With r2SCAN, we obtain for Ge2SiC (P-4m2) an electronic DOS in a window of about ±0.2 eV centered on the Fermi energy of 0.042 states/eV per atom.
Calculations on CoNi2Si6 (Immm) (at 10 GPa) with PBEsol yield an electronic DOS in a window of about ±0.2 eV centered on the Fermi energy of 0.124 states/eV per atom.
Calculations on NbRu2Mo (P4mm) with PBEsol yield an electronic DOS in a window of about ±0.2 eV centered on the Fermi energy of 1.135 states/eV per atom, an average Fermi velocity of 2.847 10⁵ m/s, an unscreened plasma energy averaged over polarisation directions of 4.960 eV, an ab-plane unscreened plasma frequency of 5.668 eV, a c-axis unscreened plasma energy of 3.094 eV and a bulk resistivity × MFP, directional mean of 7.949 10⁻¹⁶ Ω m².
Measurements on Pd (Fm-3m) find a shear modulus of 43.6 GPa (fcc, 298 K, annealed), a Young's modulus of 115 GPa (fcc, 293 K, static), a C11 of 227.1 GPa (single crystal, 300 K) and a C12 of 173 GPa (fcc). Calculations on Pd (Fm-3m) with WC yield an electronic DOS in a window of about ±0.2 eV centered on the Fermi energy of 2.146 states/eV per atom, an average Fermi velocity of 2.956 10⁵ m/s, a modulus of rigidity (Hill average) of 54.52 GPa, a polycrystalline Young's modulus (Hill) of 150.1 GPa, an elastic constant C11 of 242.0 GPa and an elastic constant C12 of 182.7 GPa.